Calculated properties

formula	symmetry	system	theory	remark	result	measured
orthorhombic V3O4F2	Pmn2_1	-	HSE06	-	ε∞ 5.79; RI 2.41; birefringence 0.307; sub-gap reflectivity R 0.170; αel 13.9 Å³ per formula unit	-
rhombohedral SrLa2HfO6	R3	-	r2SCAN	-	strongest infrared line wavenumber 305 cm^-1; IR intensity of the most intense mode 3686 km/mol; total infrared absorption intensity 9272 km/mol; highest polar longitudinal optical phonon frequency 639 cm^-1	-
cubic TiIrZnAl	F-43m	-	r2SCAN + SOC	The undoped crystal's own electrons and holes change the coefficient by 10 μV/K or more up to 10¹⁹ per cm³ at 600 K and up to 10²⁰ at 900 K, and the second set's often at heavier doping and lower temperature too. Those values hang on the gap, and on giving electrons and holes the same relaxation time. HSE06 gives these bands a gap of 0.71 eV	undoped Seebeck coefficient at 300 K in the density-of-states scattering model 349 uV/K; undoped Seebeck coefficient at 600 K in the density-of-states scattering model 127 uV/K; undoped Seebeck coefficient at 900 K in the density-of-states scattering model 54 uV/K	-
monoclinic ZnScMo3O8	Cc	T/K = 600	r2SCAN+U	-	isochoric heat capacity Cv 3.17 MJ/(m³ K)	-
rhombohedral CdBr2	R-3m	-	r2SCAN+rVV10	-	Cd c-axis RMS displacement at 298 K 0.184 Å; rms displacement of Cd perpendicular to c at 298 K 0.125 Å; Br c-axis RMS displacement at 298 K 0.145 Å; rms displacement of Br perpendicular to c at 298 K 0.135 Å	-
tetragonal Cu2MgTiSe4	I-42m	-	r2SCAN	-	no 2.980; nc 3.339	-
K3AcBi2S6	C2/m	-	r2SCAN+rVV10	-	gravimetric heat capacity at constant volume (298 K) 0.299 J/(g K)	-
trigonal LaScMoO6	P312	p-type transport	HSE06 + SOC	-	thermopower S with 1e+18 carriers/cm³ at 300 K 714 uV/K; thermopower S with 1e+19 carriers/cm³ at 300 K 515 uV/K; thermopower S with 1e+20 carriers/cm³ at 300 K 318 uV/K; thermopower S with 1e+21 carriers/cm³ at 300 K 132 uV/K	-
monoclinic FeSbSe	P2_1/c	-	r2SCAN	-	average second-order on-site IFC of Fe atoms 235 N/m; average second-order on-site IFC of Sb atoms 165 N/m; average second-order on-site IFC of Se atoms 195 N/m	-
orthorhombic Sr3BiP	Pnma	T/K = 300	r2SCAN+rVV10	-	κ_lat 0.84 W/(m K); κ_lat without phonon-isotope scattering 0.85 W/(m K); lattice thermal conductivity including grain-boundary scattering (100 nm grains) 0.70 W/(m K); phononic thermal diffusivity 0.78 mm²/s; isochoric heat capacity Cv 1.08 MJ/(m³ K); anharmonic phonon linewidth as a percentage of phonon frequency (weighted by heat capacity) 2.5	-
LiInS2	Pna21	at 300 K	r2SCAN	-	median mean free path Λ of thermal energy carriers 100 nm; median group speed of heat-conducting phonon modes 2.0 km/s; median τph (heat carriers) 42 ps	-
hexagonal K2TiF6	P6_3mc	-	r2SCAN	-	strongest infrared line wavenumber 564 cm^-1; IR intensity of the most intense mode 1405 km/mol; total infrared absorption intensity 2669 km/mol; highest polar longitudinal optical phonon frequency 671 cm^-1	-
monoclinic HfPN3	C2/c	T/K = 600	r2SCAN	-	a-axis lattice thermal conductivity of a single 100 nm grain 2.7 W/(m K); κL ∥ b (within one 100 nm grain) 2.4 W/(m K); lattice contribution to the thermal conductivity along c within one grain of size 100 nm 5.2 W/(m K)	-
cubic Ba4Cu3SnO9	Pm-3n	T/K = 300	r2SCAN	-	size of cubic forces relative to harmonic forces in per cent for classical thermal motion 18; percentage contribution of four-phonon processes to the scattering of heat-carrying phonons 5; off-diagonal contribution to lattice thermal conductivity in percent 14	-
SrCaF4	P4/mmm	at 300 K	r2SCAN	-	lattice thermal conductivity (κl) along [100] 6.5 W/(m K); κL,b 6.5 W/(m K); κ_lat (c axis) 4.8 W/(m K)	SrCaF4 (alloy, Fm-3m): thermal conductivity 3.38 W/(m K) (295 K)
orthorhombic Dy3GaO6	Cmc2_1	T/K = 300	r2SCAN	-	κ_lat 5.9 W/(m K); κ_lat without phonon-isotope scattering 5.9 W/(m K); lattice thermal conductivity including grain-boundary scattering (100 nm grains) 3.5 W/(m K); phononic thermal diffusivity 2.4 mm²/s; isochoric heat capacity Cv 2.49 MJ/(m³ K); anharmonic phonon linewidth as a percentage of phonon frequency (weighted by heat capacity) 1.8	-
tetragonal SrMg3SiN4	I4_1/a	-	r2SCAN	-	average LO phonon energy 51 meV	-
MnGaF5·2H2O	Imma	-	r2SCAN+U	-	E_f -2.10 eV atom⁻¹	-
triclinic BaAu2GeSeS3	P1	-	r2SCAN + SOC	The undoped crystal's own electrons and holes change the coefficient by 10 μV/K or more up to 10¹⁸ per cm³ at 900 K, and the second set's often at heavier doping and lower temperature too. Those values hang on the gap, and on giving electrons and holes the same relaxation time. r2SCAN usually makes a gap too narrow. HSE06 gives these bands a gap of 1.44 eV	number density of carriers of each sign without doping at 600 K 2.3e+15 cm^-3; number density of carriers of each sign without doping at 900 K 1.1e+17 cm^-3	-
triclinic NiGa2Te4	P1	T/K = 600	r2SCAN+rVV10	-	κ_lat 1.3 W/(m K); κ_lat without phonon-isotope scattering 1.3 W/(m K); lattice thermal conductivity including grain-boundary scattering (100 nm grains) 1.0 W/(m K); phononic thermal diffusivity 0.88 mm²/s; isochoric heat capacity Cv 1.43 MJ/(m³ K); anharmonic phonon linewidth as a percentage of phonon frequency (weighted by heat capacity) 3.1	-
trigonal Li3CeBi2	P-3m1	T/K = 300	r2SCAN	-	lattice thermal conductivity (κl) along [100] 4.6 W/(m K); κL,b 4.6 W/(m K); κ_lat (c axis) 4.0 W/(m K)	-
rhombohedral RbHoS2	R-3m	-	r2SCAN+rVV10	-	Rb root mean square displacement (1D RMSD) at 0 K 0.050 Å; Ho root mean square displacement (1D RMSD) at 0 K 0.034 Å; S root mean square displacement (1D RMSD) at 0 K 0.051 Å	-
cubic MoO2	Fm-3m	-	r2SCAN+U	-	gravimetric heat capacity at constant volume (298 K) 0.411 J/(g K)	-
C6H6CuN2O4	C2/c	-	r2SCAN+rVV10	-	Cu root mean square displacement (1D RMSD) at 298 K 0.112 Å; C root mean square displacement (1D RMSD) at 298 K 0.134 Å; O root mean square displacement (1D RMSD) at 298 K 0.145 Å; N root mean square displacement (1D RMSD) at 298 K 0.125 Å; H root mean square displacement (1D RMSD) at 298 K 0.216 Å	-